SrCu2Al3 [P6/mmm] / r2SCAN+rVV10 / atomic volume 17.8 A^3/atom
NaInGeSe4 [P21/c] / r2SCAN+rVV10 / atomic volume 29.4 A^3/atom
Ni2Ge3O8 [No. 12] / r2SCAN+U / atomic volume 10.2 A^3/atom
Zn2Ge3O8 [No. 212] / HSE / atomic volume 10.7 A^3/atom [expt.: volume = 10.65 Å³/atom (diffraction)]
GeClF3 [No. 36] / r2SCAN+rVV10 / atomic volume 18.4 A^3/atom
PdCrTiO6 [P42nm] / r2SCAN+U / atomic volume 10.2 A^3/atom
MgMo2O7 (magnesium molybdenum oxide) [No. 14] / SCAN / atomic volume 15.6 A^3/atom [expt.: volume = 15.68 Å³/atom (diffraction)]
Pt3Ag2 intermetallic [No. 166] / BEEF-vdW / atomic volume 16.7 A^3/atom
LaCu3Al2 intermetallic [No. 65] / r²SCAN / atomic volume 16.9 A^3/atom
CuSbS3 [Pnma] / HSE / atomic volume 24.3 A^3/atom
VNi [P4/mmm] / r²SCAN / atomic volume 11.6 A^3/atom
Sc9As5O5 [No. 85] / r2SCAN+rVV10 / atomic volume 16.6 A^3/atom
Ca2AgO2Br2 [No. 139] / r2SCAN+rVV10 / atomic volume 19.1 A^3/atom
PuSb3 (plutonium antimonide) [No. 12] / r²SCAN / atomic volume 27.2 A^3/atom
TaTe2 (tantalum telluride) [No. 194] / DFT-LDA / atomic volume 25.4 A^3/atom [expt.: TaTe2 (C2/m): volume = 26.32 Å³/atom (diffraction)]
Ba2MnO4 (barium manganese oxide) [No. 62] / r²SCAN / atomic volume 16.6 A^3/atom
ScAl2Ge2 (scandium aluminum germanide) [No. 164] / GGA-PBEsol / atomic volume 18.9 A^3/atom
K3V3O8 (potassium vanadium oxide) [No. 164] / r2SCAN+rVV10 / atomic volume 14.2 A^3/atom
YCu6Al6 [Immm] / r²SCAN / atomic volume 14.3 A^3/atom
PrZnSbO [No. 129] / r2SCAN+rVV10 / atomic volume 20.8 A^3/atom
schneiderhöhnite (Fe4As5O13) / r2SCAN+U / atomic volume 13.7 A^3/atom [expt.: volume = 13.43 Å³/atom (diffraction)]
HgCdPI [No. 51] / r2SCAN+rVV10 / atomic volume 31.2 A^3/atom
VFe4 intermetallic [No. 69] / r²SCAN / atomic volume 11.8 A^3/atom
Hf6C5 (hafnium carbide) [No. 12] / r²SCAN / atomic volume 13.7 A^3/atom
Zn5Te4Se [No. 44] / r2SCAN+rVV10 / atomic volume 26.9 A^3/atom
CsCu(SO4)2 [No. 12] / r2SCAN+U / atomic volume 14.8 A^3/atom
Hf48PN15 [R-3], no spin / r²SCAN / atomic volume 17.6 A^3/atom
MgGa2SnN4 (magnesium gallium tin nitride) [No. 121] / r2SCANh / atomic volume 12.5 A^3/atom
LaGe (lanthanum germanide) [No. 63] / r2SCAN+rVV10 / atomic volume 26.6 A^3/atom [expt.: volume = 26.46 Å³/atom (diffraction)]
Ni8ZnSi2 (nickel zinc silicide) [No. 12] / r²SCAN / atomic volume 10.8 A^3/atom
LaFeNi8Ge4 (lanthanum iron nickel germanide) [No. 42] / r²SCAN / atomic volume 13.3 A^3/atom
HfZr2Ir intermetallic [No. 121] / r²SCAN / atomic volume 20.6 A^3/atom